First-principles data

Within PBEsol, rhombohedral Cd$_3$MgS$_2$Se$_2$ (R3m) (-2% biaxial strain in the (0001) plane) is found to have a total energy per atom referenced to zero strain of 6.846 meV per atom and a mean in-plane stress σ$_∥$ (positive = tensile) of -2.742 GPa.
Within PBEsol+D3(BJ), rhombohedral Na$_3$Rb$_2$CsP$_2$ (R-3m) is found to have a V/N of 32 Å3/atom.
Within PBEsol, rhombohedral NbZr$_6$ (R-3) (remark: without LO-TO splitting) is found to have a top zone-centre optical mode of 169 cm⁻¹.
Within SCAN, CaMn2Bi2 (P-3m1) (remark: not the ground state) is found to have a density of states within about 0.2 eV of the Fermi energy of 0.339 states/eV per atom, a degree of spin polarisation around E$_F$ of -68.82 % and a largest atomic spin magnetic moment of 4.421 μ_B. Experiment gives CaMn2Bi2 (P-3m1) an ordered moment of 3.85 μB (trigonal CaAl2Si2-type, for Mn, neutron diffraction).
Within rev-vdW-DF2, tetragonal Ga$_2$LaMg (P4/mmm) (remark: doubtful) is found to have a mean Fermi speed of 5.413 10⁵ m/s.
trigonal GaYMgGe$_2$ (P3m1) was studied in MACE-MPA-0 (machine-learned potential), where its enthalpy of formation equals -0.4 eV/atom.
Mo2SiP (Pmn21) was studied in r²SCAN, where its density of states within about 0.2 eV of the Fermi energy equals 0.542 states/eV per atom.
Within SCAN, tetragonal VHf$_3$C$_2$N$_2$ (P4mm) (remark: doubtful: the run may have ended in a false, metastable or unconverged electronic or spin state) is found to have an enthalpy of formation of -1.3 eV/atom.
orthorhombic CdCaBaAs$_2$ (Cmc2$_1$) was studied in mBEEF (remark: doubtful: it includes the strain energy of another functional's geometry), where its enthalpy of formation equals -1.1 eV/atom.
tetragonal Ga$_3$P$_2$Sb (I-4m2) (+1.6% biaxial strain in the (001) plane) was studied in HSE06, where its computed minimum vertical band gap equals 1.175 eV. In experiments on Ga3P2Sb (alloy, F-43m), the band gap is 1.65 eV (film).
Within PBEsol, MgCdZn2O4 (Cmmm) (+2.25% shear strain between [010] and [001]) is found to have a computed VBM–CBM gap of 0.8 eV.
Within PBEsol, orthorhombic Al$_4$P$_2$AsSb (Pmm2) is found to have an incompressibility of 73 GPa.
orthorhombic TiZnAg$_2$S$_2$Te$_2$ (Fmm2) was studied in r²SCAN, where its enthalpy of formation equals -0.6 eV/atom.
tetragonal Sc$_2$CuAgSe$_4$ (I-42m) (+1.5% uniaxial strain along [001], other dimensions held) was studied in PBEsol, where its total energy per atom referenced to zero strain equals 1.114 meV per atom and its uniaxial stress σ (positive in tension) equals 0.949 GPa.
trigonal Pb$_9$Sn$_2$Si (P3m1) was studied in PET-MAD-S 1.6 (machine-learned potential) (remark: without LO-TO splitting), where its top zone-centre optical mode equals 274 cm⁻¹.
tetragonal RhFeSi$_2$ (P4/mmm) was studied in r²SCAN (remark: without LO-TO splitting), where its top zone-centre optical mode equals 318 cm⁻¹.